Computed values

Compound & Space group & Case & experiment & Theory & Remark & Result \\
\hline
Si2GeC & P-4m2 & - & - & LDA & doubtful: it includes the strain energy of another functional's geometry & enthalpy of mixing ΔH_mix from the F-43m end members SiC and SiGe 421.5 meV/atom \\
rock-salt CaTe & - & -1% biaxial strain in the (111) plane & - & GW (G0W0@PBE) & - & calculated lowest direct band-gap energy E_dir 3.880 eV \\
ZrTi3N2 & Amm2 & - & - & GGA-PBEsol & - & formation enthalpy -1.4 eV/atom \\
InNb2C MAX phase & - & - & - & r²SCAN & - & average volume per atom 16 Å^3/atom \\
HfMoCP & P3m1 & - & - & PET-OMAD-S (machine-learned potential) & - & stiffness matrix element C44 138.4 GPa; VRH Poisson's ratio 0.264; polycrystalline longitudinal elastic wave velocity vl 6.137 km/s; isotropic aggregate VS 3.474 km/s; θD from elastic constants 484.2 K \\
AlGa3As4 & #115 & - & - & LDA & - & average volume per atom 22 Å^3/atom \\
GaInN2 & #166 & +3% uniaxial strain along [0001] & - & SevenNet-l3i5 (machine-learned potential) & - & average volume per atom 12 Å^3/atom \\
Rh2YGe2 & #139 & - & volume 17.18 Å³/atom (diffraction) & GGA-PBE & - & average volume per atom 18 Å^3/atom \\
TiSiSe & #129 & - & - & GGA-PBEsol & without LO-TO splitting & ω_max(Γ) 403 cm⁻¹ \\
PbS2 & #136 & - & - & r²SCAN & - & average volume per atom 27 Å^3/atom \\
rock-salt BaO & - & - & shear modulus 36.7 GPa (rock salt, 280 K, adiabatic, Hill average of single-crystal constants, ultrasonic pulse), C11 126.1 GPa (experimental value quoted from Madelung's handbook), C12 50 GPa, C44 35.5 GPa (single crystal, 293 K, ultrasonic), Poisson's ratio 0.287 (rock salt, 296 K, adiabatic, Hill average of single-crystal constants, ultrasonic pulse) & PET-OMAD-S (machine-learned potential) & - & isotropic shear modulus μ (Hill approximation) 38.11 GPa; Hill-averaged Young's modulus 97.32 GPa; stiffness matrix element C11 132.6 GPa; stiffness matrix element C12 42.67 GPa; stiffness matrix element C44 34.13 GPa; VRH Poisson's ratio 0.277 \\
bcc V & - & - & C44 43.1 GPa (bcc, single crystal), plasma energy 4.9 eV (295 K, Drude fit), Poisson's ratio 0.36 (293 K), longitudinal speed of sound 6015 m/s (bcc, polycrystal), transverse speed of sound 2780 m/s, or 2.78 km/s (bcc) & GGA-PBEsol & - & stiffness matrix element C44 22.69 GPa; intraband plasma frequency ωp (isotropic average) 8.443 eV; directionally averaged resistivity–mean free path product 3.365 10⁻¹⁶ Ω m²; VRH Poisson's ratio 0.412; polycrystalline longitudinal elastic wave velocity vl 6.151 km/s; isotropic aggregate VS 2.378 km/s \\
RuWN & P4/nmm & - & - & PET-MAD-S 1.6 (machine-learned potential) & without LO-TO splitting & ω_max(Γ) 684 cm⁻¹ \\
SnPb2Se2Te & #139 & - & - & LDA & - & average volume per atom 28 Å^3/atom \\
ZnMgO2 & #123 & - & - & PET-MAD-S 1.6+D3(BJ) (machine-learned potential) & - & average volume per atom 9 Å^3/atom \\
TiLiSe2 & #164 & on the lattice of LiTiS2 & - & GGA-PBEsol & - & basal-plane resistivity scaling figure of merit (ρ0λ) 11.54 10⁻¹⁶ Ω m²; c-axis resistivity scaling figure of merit (ρ0λ) 24.12 10⁻¹⁶ Ω m² \\
VWN2 & Imm2 & - & - & PET-OMat-S (machine-learned potential) & - & wavenumber of the lowest-lying optical phonon at the Brillouin zone centre (negative if imaginary) 253.4 cm⁻¹ \\
ZnMgSe2 & #115 & - & - & PET-MAD-S 1.6 (machine-learned potential) & - & average volume per atom 24 Å^3/atom \\
rutile GeO2 & - & +1.5% biaxial strain in the (100) plane & unstrained GeO2 (rutile, P42/mnm): longitudinal speed of sound 8.56 km/s (298 K), transverse speed of sound 4.85 km/s (polycrystal); unstrained GeO2 (tetragonal, P42/mnm): Debye temperature 870 K & GGA-PBEsol & - & polycrystalline longitudinal elastic wave velocity vl 8.005 km/s; isotropic aggregate VS 4.630 km/s; θD from elastic constants 720.8 K \\
PtZn & #221 & - & - & GGA-PBEsol & - & electronic density of states near the Fermi level (within about 0.2 eV) 0.474 states/eV per atom; intraband plasma frequency ωp (isotropic average) 6.890 eV; directionally averaged resistivity–mean free path product 8.624 10⁻¹⁶ Ω m² \\
Cu2O & #224 & +1.5% uniaxial strain along [001] & unstrained Cu2O (cubic, Pn-3m): band gap 2.17 eV (298 K) & GGA-PBEsol & - & calculated E_gap 0.5 eV \\
CoNiSi2 & #123 & on the lattice of RuCoSi2 & - & GGA-PBE & - & calculated E_gap 0.0 eV \\
Al5Mg3 & #38 & - & - & EAM (force field) & doubtful: it relaxed to a cell whose proportions differ from the given one's by over 8% & average volume per atom 19 Å^3/atom \\
zinc-blende CdS & #216 & - & volume 24.81 Å³/atom (diffraction) & GGA-PBE & - & average volume per atom 26 Å^3/atom \\
L12 InPt3 & - & -0.5% biaxial strain in the (001) plane & - & GGA-PBEsol & - & electrical resistivity at 300 K 20 μΩ·cm \\
hexagonal close-packed Mg & - & at 8 GPa & - & GGA-PBEsol & - & electronic density of states near the Fermi level (within about 0.2 eV) 0.363 states/eV per atom; Fermi velocity averaged over the Fermi surface 9.674 10⁵ m/s; intraband plasma frequency ωp (isotropic average) 7.610 eV; in-plane Drude plasma frequency 7.471 eV; c-axis unscreened plasma energy 7.879 eV; directionally averaged resistivity–mean free path product 9.599 10⁻¹⁶ Ω m² \\
Mg3Sb2 & #164 & -2% uniaxial strain along [11-20] & unstrained Mg3Sb2 (P-3m1): volume 26.18 Å³/atom (diffraction) & r²SCAN & - & average volume per atom 26 Å^3/atom \\
Cu2La & #191 & +2.4% uniaxial strain along [0001] & unstrained Cu2La (P6/mmm): volume 20.76 Å³/atom (diffraction) & GGA-PBE & - & average volume per atom 21 Å^3/atom \\
galena (PbS) & #225 & - & band gap 0.4 eV (298 K) & GGA-PBE & - & calculated E_gap 0.4 eV \\
ZnCdS2 & #115 & - & - & GGA-PBE & - & calculated E_gap 1.5 eV \\
Ti & Fm-3m & - & Ti (hcp alpha phase, P63/mmc): bulk modulus 114 GPa (compression experiment) & GGA-PBEsol & - & K0 114 GPa \\
A15 V3Si & #223 & - & Young's modulus 213 GPa (ultrasonic), C11 233.6 GPa (A15, single crystal, 77 K), C12 151 GPa (single crystal, 77 K, ultrasonic), C44 77.1 GPa (single crystal, 77 K, ultrasonic), Poisson's ratio 0.298 & PET-OMAD-S (machine-learned potential) & - & isotropic shear modulus μ (Hill approximation) 86.07 GPa; Hill-averaged Young's modulus 224.1 GPa; stiffness matrix element C11 315.1 GPa; stiffness matrix element C12 125.2 GPa; stiffness matrix element C44 80.63 GPa; VRH Poisson's ratio 0.302 \\